Calculated properties

We ran DFT (PBEsol) on Cr₁₀CuMn (C2/m) (remark: doubtful: the cells may be in different spin or electronic states, so their differences needn't come from the stated change) and found that its maximum zone-centre phonon frequency ω_max of the modelled cell is 367.8 1/cm.
When gamma′-Co₃Nb is calculated with DFT-LDA, the V/N is 11.3 A^3/atom.
When LiNa₂S₄Ta (P4̄2m) is calculated with DFT (PBEsol), the c33 is 25.59 GPa, the c44 is 2.17 GPa, the Poisson's ratio (Voigt–Reuss–Hill average) is 0.299, the speed of sound (longitudinal, polycrystalline) is 2.728 km/s, the transverse wave speed cT in a polycrystalline solid is 1.460 km/s and the Debye characteristic temperature from elastic data is 147.6 K.
When Ag₃PdTi₄ (P4/mmm) is calculated with DFT (PBEsol), the heat of formation is -0.11 eV/atom.
We ran HSE06 hybrid DFT on hafnium(IV) nitride (C2/m) and found that its theoretical electronic band gap is 1.90 eV. When Hf3N4 (I-43d) is measured, the band gap is 2.05 eV (soft X-ray absorption and emission spectroscopy).
We ran DFT (PBEsol) on Ti2InAl (P4/mmm) and found that its heat of formation is -0.32 eV/atom.
We ran HSE06 hybrid DFT on BaCdO₆RuSr (Cm) and found that its V/N is 13.8 A^3/atom.
We ran DFT (PBEsol) on CsKCd2As2 (P-3m1) and found that its c44 is 12.50 GPa, its Poisson's ratio (Voigt–Reuss–Hill average) is 0.243, its speed of sound (longitudinal, polycrystalline) is 3.269 km/s, its transverse wave speed cT in a polycrystalline solid is 1.905 km/s and its Debye characteristic temperature from elastic data is 198.9 K.
We ran r²SCAN+D3(BJ)-ATM on anti-CdI2-type Ti2O (P-3m1) (+1% uniaxial strain along [1-100]) and found that its V/N is 12.1 A^3/atom.
We ran DFT (PBEsol) on CuAu-ordered In₀.₅Ga₀.₅P (uniaxial strain ∥ [001]: -0.5%) and found that its V/N is 22.6 A^3/atom.
When CaO₆TeTi (P312) is calculated with DFT (PBEsol), the static relative permittivity is 14.9.
When β-divanadium nitride is calculated with rSCAN, the density of electronic states g(E) within roughly 0.2 eV on either side of the Fermi level is 0.524 states/eV per atom.
When P₃Sc₄Se (Pm3̄m) is calculated with SevenNet-l3i5 (machine-learned potential) (remark: without LO-TO splitting), the top zone-centre optical mode is 263 1/cm.
We ran r2SCAN meta-GGA on Li₃NbSe₂Te₂ (Cmm2) and found that its static relative permittivity is 4.7.
We ran DFT (PBEsol) on BaO₃Sr₂ (P3̄m1) and found that its c33 is 153.9 GPa, its c44 is 53.93 GPa, its Poisson's ratio (Voigt–Reuss–Hill average) is 0.258, its speed of sound (longitudinal, polycrystalline) is 5.292 km/s, its transverse wave speed cT in a polycrystalline solid is 3.022 km/s and its Debye characteristic temperature from elastic data is 380.7 K.
We ran r2SCAN meta-GGA on ordered Cd₀.₅Hg₀.₅S (C2) (remark: without LO-TO splitting) and found that its top zone-centre optical mode is 329 1/cm.
When La2B2O4SeS (Cm) is calculated with SevenNet-0 (machine-learned potential), the softest optical mode frequency at q = 0 (negative if unstable) is 57.65 1/cm.
We ran HSE06 hybrid DFT on CuSiPS (R3m) (on the lattice of CuSiAsS) and found that its theoretical electronic band gap is 1.07 eV.
When AgLaPt₂Si₂ (P3̄m1) is calculated with HISS, the theoretical electronic band gap is 0.00 eV.
We ran r2SCAN meta-GGA on Hf₂Mg₂Pd (I4/mmm) and found that its ρ is 8.375 g cm⁻³, its mean nearest-neighbor separation is 2.946 Å, its a is 3.058 Å, its c is 21.71 Å and its average nearest-neighbor distance at the 13-coordinate Hf site is 3.099 Å.
We ran DFT (PBEsol) on At₃Cd (C2) (remark: without LO-TO splitting) and found that its top zone-centre optical mode is 137 1/cm.
We ran DFT-LDA on KLiNaS₄V (I4̄) and found that its effective mass of electrons is 1.28 m_0.
When As2SSe2 (R-3m) is calculated with PET-OMAD-S+D3(BJ) (machine-learned potential), the c44 is 35.72 GPa, the Poisson's ratio (Voigt–Reuss–Hill average) is 0.275, the speed of sound (longitudinal, polycrystalline) is 4.159 km/s, the transverse wave speed cT in a polycrystalline solid is 2.316 km/s and the Debye characteristic temperature from elastic data is 281.3 K.
We ran TASK on Au₂CaSe₂SiTe₂ (C2) and found that its theoretical electronic band gap is 0.59 eV.
We ran DFT (PBEsol) on CaCuIn₅ (P4/mmm) and found that its electrical resistivity at 300 K is 15.9 μΩ·cm.
When Se₄SnZr (C2/m) is calculated with r2SCAN meta-GGA (remark: doubtful: it includes the strain energy of another functional's geometry), the heat of formation is -0.94 eV/atom.
When ordered Cd₀.₆Zn₀.₄Se₀.₄Te₀.₆ (R3m) (under biaxial strain of -1.5% in the (0001) plane) is calculated with DFT (PBEsol), the strain energy Es is 3.676 meV atom⁻¹ and the mean biaxial stress (tension positive) is -1.365 GPa.
We ran r2SCAN meta-GGA on C₂GePTa₄ (P6̄m2) and found that its ρ is 12.80 g cm⁻³, its mean nearest-neighbor separation is 2.314 Å, its a is 3.286 Å, its c is 11.81 Å and its average nearest-neighbor distance at the 3-coordinate Ta site is 2.216 Å.
When ordered Ga₀.₆Al₀.₄P₀.₈Sb₀.₂ (R3m) is calculated with r2SCAN meta-GGA, the theoretical electronic band gap is 0.37 eV.
When Ag₂CdSeSiTe₃ (Cm) is calculated with PET-OMat-S (machine-learned potential), the softest optical mode frequency at q = 0 (negative if unstable) is 29.29 1/cm.
We ran GFN1-xTB (tight binding) on S₈SnTiWZr (P1̄) and found that its density of electronic states g(E) within roughly 0.4 eV on either side of the Fermi level is 0.607 states/eV per atom.
When Br₂Pb₂Se (R3̄m) is calculated with rVV10 (remark: without LO-TO splitting), the top zone-centre optical mode is 137 1/cm.